DFT (PBEsol) predicts that SrCaSn<sub>2</sub>Te<sub>2</sub>S<sub>2</sub> (No. 10) (remark: doubtful) has a mean clamped-ion dielectric constant of 10.41 and a long-wavelength index of refraction (isotropic average) of 3.227.

WC gives Ca<sub>2</sub>SSe (No. 160) a cell volume per atom of 24.3 Å³/atom.

HISS predicts that copper silver mercury iodide (CuAgHgI<sub>4</sub>) (No. 82) has a cell volume per atom of 36.3 Å³/atom.

PET-OMat-S (machine-learned potential) gives the Y-Sc-Al compound YSc<sub>5</sub>Al<sub>4</sub> (No. 123) an arithmetic mean of the Voigt and Reuss shear moduli of 34.38 GPa, a Young's modulus (Voigt–Reuss–Hill average) of 87.56 GPa, an elastic stiffness constant C<sub>11</sub> of 84.37 GPa, an elastic stiffness constant C<sub>12</sub> of 49.79 GPa, an elastic stiffness constant C<sub>13</sub> of 59.03 GPa and an elastic stiffness constant C<sub>33</sub> of 75.12 GPa.

HSE06 hybrid DFT gives SnGe<sub>2</sub>SeTe<sub>2</sub> (No. 156) a calculated VBM–CBM gap of 0.70 eV.

r2SCAN meta-GGA gives Al<sub>5</sub>N<sub>2</sub>P<sub>3</sub> (No. 44) (constrained to the Al<sub>5</sub>N<sub>2</sub>As<sub>3</sub> lattice) (remark: without LO-TO splitting) a highest phonon wavenumber at q = 0 (without LO–TO splitting) of 663 1/cm.

HSE06 hybrid DFT predicts that lead zinc telluride (Pb<sub>3</sub>Zn<sub>2</sub>Te<sub>5</sub>) (No. 119) has an E<sub>form</sub> of -0.33 eV/atom.

r2SCAN meta-GGA gives Nb (No. 70) (pressurized to 9 GPa) (remark: without LO-TO splitting) a highest phonon wavenumber at q = 0 (without LO–TO splitting) of 250 1/cm.

TASK predicts that CeAu2Mg (Fm-3m) has a magnetic moment of 0.26 μB/atom.

DFT (PBEsol) predicts that Ba<sub>3</sub>Sr<sub>3</sub>AsP<sub>2</sub>Br<sub>3</sub> (No. 8) has an E<sub>form</sub> of -1.65 eV/atom.

HSE06 hybrid DFT predicts that the Nb-Al compound NbAl<sub>2</sub> (No. 65) has a lowest zone-center optical phonon frequency (negative if imaginary) of 182.8 1/cm.

r2SCAN+rVV10 predicts that Ti3Mn3IrRh2Sn3 (Imm2) (remark: doubtful: the gap is so narrow that the bands may be inverted) has an orientationally averaged effective hole mass (harmonic average) of 0.338 m₀.

r2SCAN meta-GGA predicts that Be<sub>2</sub>Cd<sub>2</sub>STe<sub>3</sub> (No. 115) has a CBM effective mass of 0.16 m₀.

MACE-MPA-0+D3(BJ) (machine-learned potential) gives Ca3BSbO3 (P63/mmc) an arithmetic mean of the Voigt and Reuss shear moduli of 41.48 GPa, a Young's modulus (Voigt–Reuss–Hill average) of 103.3 GPa, an elastic stiffness constant C<sub>11</sub> of 141.8 GPa, an elastic stiffness constant C<sub>12</sub> of 44.24 GPa, an elastic stiffness constant C<sub>13</sub> of 31.12 GPa and an elastic stiffness constant C<sub>33</sub> of 116.3 GPa.

MGGAC gives Si2GeSn (P3m1) (-2% biaxial strain in the (10-10) plane) a D(E) averaged from about 0.2 eV below to about 0.2 eV above E<sub>F</sub> of 0.051 states/eV per atom.

HSE06 hybrid DFT predicts that Sc<sub>6</sub>SiGeC<sub>2</sub> (No. 225) (-1.6% (001) biaxial strain) has a lowest zone-center optical phonon frequency (negative if imaginary) of 82.62 1/cm.

DFT (PBEsol) predicts that strontium tungsten oxide (Sr<sub>2</sub>WO<sub>5</sub>) (No. 15) has an incompressibility of 80 GPa.

QSGW predicts that AlGe<sub>2</sub>Sb (No. 122) (+1.6% (001) biaxial strain) has a calculated VBM–CBM gap of 0.73 eV.

r2SCAN+D3(BJ)-ATM predicts that sodium silver scandium chloride (NaAg<sub>2</sub>ScCl<sub>6</sub>) (No. 148) has an ε<sub>s</sub> of 9.8.

DFT-LDA gives SrTaO3 (Imma) a D(E) averaged from about 0.4 eV below to about 0.4 eV above E<sub>F</sub> of 0.219 states/eV per atom.

DFT (PBEsol) gives CuNbO3 (R-3) a cell volume per atom of 11.1 Å³/atom. Experiment gives CuNbO3 (C2/m) a volume of 13.54 Å³/atom (diffraction).

DFT (PBEsol) gives magnesium zinc oxide (MgZn<sub>3</sub>O<sub>4</sub>) (No. 215) (pressurized to 2 GPa) a cell volume per atom of 11.7 Å³/atom.

r2SCAN0 predicts that Ga4AlBAs6 (P3m1) has a calculated E<sub>g</sub> (direct) of 1.452 eV.

DFT (PBEsol) predicts that Ga4AlPAs4 (R3m) has an elastic stiffness constant C<sub>13</sub> of 35.10 GPa, an elastic stiffness constant C<sub>33</sub> of 147.9 GPa, an elastic stiffness constant C<sub>44</sub> of 38.88 GPa, a Poisson's ratio (Voigt–Reuss–Hill average) of 0.248, an empirical-model Hv of 6.643 GPa and a polycrystalline longitudinal sound velocity of 5.247 km s⁻¹.